Calculated properties

PET-MAD-S 1.6 (machine-learned potential) gives AgCu₂InSe₄ in I4̄2m a stiffness matrix element C44 of 16.08 GPa and a polycrystalline Poisson's ratio ν (Hill average) of 0.413.

PET-OMAD-S (machine-learned potential) predicts that Ta3NbTi2C6 in P3m1 has a stiffness matrix element C44 of 193.3 GPa, a polycrystalline Poisson's ratio ν (Hill average) of 0.255, a v_L (polycrystal) of 6.796 km/s, an isotropic aggregate V_S of 3.896 km/s and a θ_D from the mean sound velocity of 586.2 K.

MACE-MPA-0 (machine-learned potential) predicts that CaIr₂O₆ in P3̄1m has a stiffness matrix element C44 of 27.21 GPa, a polycrystalline Poisson's ratio ν (Hill average) of 0.344, a v_L (polycrystal) of 4.306 km/s, an isotropic aggregate V_S of 2.101 km/s and a θ_D from the mean sound velocity of 294.5 K.

GGA-PBEsol predicts that CdHg₂STe₂ in P3m1 has a stiffness matrix element C44 of 12.28 GPa, a polycrystalline Poisson's ratio ν (Hill average) of 0.359, a v_L (polycrystal) of 3.014 km/s, an isotropic aggregate V_S of 1.411 km/s and a θ_D from the mean sound velocity of 150.4 K.

MACE-MPA-0 (machine-learned potential) gives Ta₂GaC in R3m a stiffness matrix element C44 of 115.4 GPa, a polycrystalline Poisson's ratio ν (Hill average) of 0.271, a v_L (polycrystal) of 5.125 km/s, an isotropic aggregate V_S of 2.874 km/s and a θ_D from the mean sound velocity of 391.4 K.

GGA-PBEsol predicts that LiZnSn in F4̄3m has a stiffness matrix element C44 of 12.77 GPa, a polarization-averaged intraband plasma energy of 8.338 eV, a ρ_0λ averaged over transport directions of 8.338 10⁻¹⁶ Ω m², a polycrystalline Poisson's ratio ν (Hill average) of 0.386, a v_L (polycrystal) of 3.195 km/s and an isotropic aggregate V_S of 1.377 km/s.

PET-OMat-S (machine-learned potential) predicts that BaPt₃Ge₂ in P6/mmm (remark: doubtful: it relaxed to a cell whose proportions differ from the given one's by over 8%) has a stiffness matrix element C44 of 23.56 GPa, a polycrystalline Poisson's ratio ν (Hill average) of 0.369, a v_L (polycrystal) of 3.519 km/s, an isotropic aggregate V_S of 1.602 km/s and a θ_D from the mean sound velocity of 197.9 K.

GGA-PBEsol gives Hf₂MoAg in Fm3̄m a stiffness matrix element C44 of 70.41 GPa, a polycrystalline Poisson's ratio ν (Hill average) of 0.338, a v_L (polycrystal) of 4.292 km/s, an isotropic aggregate V_S of 2.123 km/s and a θ_D from the mean sound velocity of 269.9 K.

vdW-DF2 predicts that CuIn2AsTe2 in I-4m2 has a stiffness matrix element C44 of 22.06 GPa, a polycrystalline Poisson's ratio ν (Hill average) of 0.293, a v_L (polycrystal) of 3.295 km/s, an isotropic aggregate V_S of 1.784 km/s and a θ_D from the mean sound velocity of 183.2 K.

GGA-PBEsol gives PbSnSSe in R3m a stiffness matrix element C44 of 50.74 GPa, a polycrystalline Poisson's ratio ν (Hill average) of 0.263, a v_L (polycrystal) of 3.786 km/s, an isotropic aggregate V_S of 2.146 km/s and a θ_D from the mean sound velocity of 239.8 K.

PET-OMat-S (machine-learned potential) predicts that La₂Ni₃Ge in R3̄m has a stiffness matrix element C44 of 10.96 GPa, a polycrystalline Poisson's ratio ν (Hill average) of 0.400, a v_L (polycrystal) of 3.702 km/s, an isotropic aggregate V_S of 1.509 km/s and a θ_D from the mean sound velocity of 195.5 K.

MACE-MPA-0 (machine-learned potential) gives BaPtSn₂ in R3̄m a stiffness matrix element C44 of 26.58 GPa, a polycrystalline Poisson's ratio ν (Hill average) of 0.315, a v_L (polycrystal) of 3.091 km/s, an isotropic aggregate V_S of 1.605 km/s and a θ_D from the mean sound velocity of 174.3 K.

SevenNet-0 (machine-learned potential) gives Zr4GaN2S in P-6m2 a stiffness matrix element C44 of 60.09 GPa, a polycrystalline Poisson's ratio ν (Hill average) of 0.332, a v_L (polycrystal) of 5.726 km/s, an isotropic aggregate V_S of 2.872 km/s and a θ_D from the mean sound velocity of 382.2 K.

GGA-PBEsol gives MgLu2HfO6 in R-3 a stiffness matrix element C44 of 44.98 GPa, a polycrystalline Poisson's ratio ν (Hill average) of 0.245, a v_L (polycrystal) of 4.901 km/s, an isotropic aggregate V_S of 2.848 km/s and a θ_D from the mean sound velocity of 405.7 K.

PET-OMat-S (machine-learned potential) gives Ac₂SeSBr₂ in P4̄m2 a stiffness matrix element C44 of 7.23 GPa, a polycrystalline Poisson's ratio ν (Hill average) of 0.372, a v_L (polycrystal) of 3.157 km/s, an isotropic aggregate V_S of 1.425 km/s and a θ_D from the mean sound velocity of 148.4 K.

SevenNet-l3i5 (machine-learned potential) predicts that CrSn₂ in P6₂22 (remark: not the ground state) has a stiffness matrix element C44 of 11.49 GPa, a polycrystalline Poisson's ratio ν (Hill average) of 0.363, a v_L (polycrystal) of 3.085 km/s, an isotropic aggregate V_S of 1.429 km/s and a θ_D from the mean sound velocity of 174.0 K.

When Zr2Ni0.5Fe0.5 (alloy, I4/mcm) is measured, the Debye temperature is 232 K (calorimetric, T^3 term of low-temperature heat capacity in 9 T). PET-OMat-S (machine-learned potential) gives Zr₄FeNi in P4/mmm a stiffness matrix element C44 of 29.38 GPa, a polycrystalline Poisson's ratio ν (Hill average) of 0.360, a v_L (polycrystal) of 4.699 km/s, an isotropic aggregate V_S of 2.200 km/s and a θ_D from the mean sound velocity of 279.5 K.

PET-OMat-S (machine-learned potential) predicts that CsZnP in P6₃/mmc has a stiffness matrix element C44 of 11.80 GPa, a polycrystalline Poisson's ratio ν (Hill average) of 0.226, a v_L (polycrystal) of 3.716 km/s, an isotropic aggregate V_S of 2.211 km/s and a θ_D from the mean sound velocity of 236.7 K.

PET-OMat-S (machine-learned potential) predicts that La₄SiGeS₂ in I4̄m2 has a stiffness matrix element C44 of 23.63 GPa, a polycrystalline Poisson's ratio ν (Hill average) of 0.264, a v_L (polycrystal) of 4.562 km/s, an isotropic aggregate V_S of 2.582 km/s and a θ_D from the mean sound velocity of 282.0 K.

GGA-PBEsol predicts that LaYPtPd in F4̄3m has a stiffness matrix element C44 of 20.31 GPa, a polarization-averaged intraband plasma energy of 5.497 eV, a ρ_0λ averaged over transport directions of 10.10 10⁻¹⁶ Ω m², a polycrystalline Poisson's ratio ν (Hill average) of 0.387, a v_L (polycrystal) of 3.614 km/s and an isotropic aggregate V_S of 1.554 km/s.

PET-OMAD-S (machine-learned potential) predicts that Ba₂Ag in I4/mmm has a stiffness matrix element C44 of 10.40 GPa, a polycrystalline Poisson's ratio ν (Hill average) of 0.232, a v_L (polycrystal) of 2.338 km/s, an isotropic aggregate V_S of 1.381 km/s and a θ_D from the mean sound velocity of 132.3 K.

MACE-MPA-0 (machine-learned potential) gives LiHg₂BSe₄ in I4̄ a stiffness matrix element C44 of 21.82 GPa, a polycrystalline Poisson's ratio ν (Hill average) of 0.331, a v_L (polycrystal) of 3.240 km/s, an isotropic aggregate V_S of 1.627 km/s and a θ_D from the mean sound velocity of 188.7 K.

MACE-MPA-0 (machine-learned potential) gives Au2AgZn in P4/mmm a stiffness matrix element C44 of 43.10 GPa, a polycrystalline Poisson's ratio ν (Hill average) of 0.412, a v_L (polycrystal) of 3.080 km/s, an isotropic aggregate V_S of 1.193 km/s and a θ_D from the mean sound velocity of 156.2 K.

PET-OMat-S+D3(BJ) (machine-learned potential) predicts that Sr2PtSe in R-3m has a stiffness matrix element C44 of 35.97 GPa, a polycrystalline Poisson's ratio ν (Hill average) of 0.266, a v_L (polycrystal) of 3.490 km/s, an isotropic aggregate V_S of 1.972 km/s and a θ_D from the mean sound velocity of 212.2 K.